Simulation summary

r²SCAN+D4 gives Ba2Ga2Al2Se5S3 (P1, no. 1) a directional harmonic mean hole mass ⟨1/mh*⟩⁻¹ of 0.702 m₀ and a highest zone-center phonon frequency of the computed cell of 457.3 cm-1.
hybrid DFT (HSE06) gives V3Re5 (P4/mmm) a heat of formation of -0.4 eV/atom.
hybrid DFT (HSE06) predicts that TaTi3Sb2P2 (P3m1, no. 156) has a heat of formation of -0.9 eV/atom.
DFT (LDA) predicts that LiSrP (P-6m2, no. 187) (+2.4% biaxial strain in the (11-20) plane) has a ΔE vs. the undeformed cell of 7.960 meV/atom and a mean biaxial stress (tension positive) of 2.491 GPa.
spline MEAM (force field) predicts that ω-Ti (-1.2% uniaxial strain along [1-100]) has a ΔE vs. the undeformed cell of 0.921 meV/atom and a uniaxial stress (tension positive) of -1.460 GPa.
mBEEF predicts that PdInSn (P63mc) (remark: doubtful: it includes the strain energy of another functional's geometry) has a heat of formation of -0.4 eV/atom.
GLLB-SC gives NaSrInF6 (P312, no. 149) (at 10 GPa) a calculated band gap of 10.2 eV.
PET-OMAD-S (machine-learned potential) gives Nb2WAl (Fm-3m, no. 225) a lowest optical phonon frequency at Γ (imaginary shown as negative) of 146.3 cm-1.
DFT-PBEsol gives MgCd2ZnS4 (P-42m, no. 111) a directional harmonic mean hole mass ⟨1/mh*⟩⁻¹ of 0.400 m₀, a GH of 20.69 GPa, a Hill-averaged Young's modulus of 56.04 GPa, a single-crystal elastic constant C11 of 80.84 GPa and a single-crystal elastic constant C12 of 55.96 GPa.
hybrid DFT (HSE06) gives CaScLi2Ga2 (P-3m1, no. 164) (+1.5% biaxial strain in the (0001) plane) a calculated band gap of 0.0 eV.
DFT (r2SCAN) gives In2Ga3P3Se3 (Pmm2, no. 25) a directional harmonic mean hole mass ⟨1/mh*⟩⁻¹ of 0.563 m₀.
PET-MAD-S 1.6+D3(BJ) (machine-learned potential) gives Bi2STeCl2 (P3m1, no. 156) (-1% uniaxial strain along [0001]) a lowest optical phonon frequency at Γ (imaginary shown as negative) of 21.94 cm-1.
DFT (r2SCAN) predicts that In2GaN3 (Pm, no. 6) has a mean atomic volume of 14 Å^3/atom.
PET-OMat-S (machine-learned potential) gives Mg2Cd2HgTe5 (R3m) (-3.6% biaxial strain in the (0001) plane) (remark: without LO-TO splitting) a maximum zone-center phonon frequency (no LO-TO splitting) of 275 cm-1.
PET-MAD-S 1.6 (machine-learned potential) predicts that NbVAl6 (P4/mmm, no. 123) (remark: without LO-TO splitting) has a maximum zone-center phonon frequency (no LO-TO splitting) of 378 cm-1.
DD-r²SCANH predicts that Cd2ZnSe3 (Imm2, no. 44) has a calculated band gap of 2.0 eV. Experimentally, Cd2ZnSe3 (alloy, P63mc) has a band gap of 1.99 eV (295 K, photoluminescence).
vdW-DF-C09 gives CdSnS2 (R-3m, no. 166) a heat of formation of -0.7 eV/atom.
hybrid DFT (HSE06) gives InAlGa2P2Bi2 (Amm2) a calculated band gap of 0.0 eV.
DFT-PBEsol gives Cs2PbO3 (Cmc21, no. 36) a lowest optical phonon frequency at Γ (imaginary shown as negative) of 42.45 cm-1.
DFT (r2SCAN) predicts that InGa3Al2P6 (P3m1, no. 156) has a static dielectric constant ε0 of 11.
rVV10 gives NiSbTe (P3m1, no. 156) (remark: without LO-TO splitting) a maximum zone-center phonon frequency (no LO-TO splitting) of 204 cm-1.
DFT (r2SCAN) gives PdCu3 (P63/mmc, no. 194) a room-temperature resistivity of 3 μΩ-cm.
HSEsol gives TaNb2Au6In3 (Cmmm, no. 65) a mean atomic volume of 18 Å^3/atom.
DFT-PBEsol predicts that Ca3S2Te (P-3m1, no. 164) (-2.25% biaxial strain in the (0001) plane, other dimensions held) has a ΔE vs. the undeformed cell of 10.41 meV/atom and a mean biaxial stress (tension positive) of -3.089 GPa.
r²SCAN-L predicts that NaAlSe2 (C2/c, no. 15) (+1.6% biaxial strain in the (001) plane) has a mean atomic volume of 25 Å^3/atom.
DFT (r2SCAN) predicts that Zn2GeSiSb2As2 (C2, no. 5) has a heat of formation of -0.1 eV/atom.
hybrid DFT (HSE06) gives Ta4Rh4Ga2BiSb (I-4, no. 82) a mass density of 11.94 g/cm^3, an average distance from each atom to its closest neighbor of 2.575 angstrom, an a of 6.074 angstrom, a c-axis length of 12.11 angstrom and an average distance from the Ta site to its 10 nearest neighbors of 2.872 angstrom.
DFT (LDA) gives Ag2CuAl (P2/m, no. 10) (remark: doubtful: it includes the strain energy of another functional's geometry) a heat of formation of 0.0 eV/atom.
DFT (r2SCAN) predicts that BaGeO3 (R-3, no. 148) (+1% biaxial strain in the (11-20) plane, other dimensions held) has a ΔE vs. the undeformed cell of 2.035 meV/atom and a mean biaxial stress (tension positive) of 2.249 GPa.
HSE06+D3(BJ) predicts that AsPTe3 (Cm, no. 8) has a calculated Eg^dir of 0.638 eV.
DFT-PBEsol predicts that RbSrIrH6 (F-43m, no. 216) has a Poisson's ratio (Voigt–Reuss–Hill average) of 0.308, a vL (polycrystal) of 3.311 km s⁻¹, a polycrystalline transverse sound velocity of 1.743 km s⁻¹ and a θD from the mean sound velocity of 244.1 K.
DFT (LDA) predicts that CaMg2Au2 (I4/mmm, no. 139) has a mean atomic volume of 21 Å^3/atom.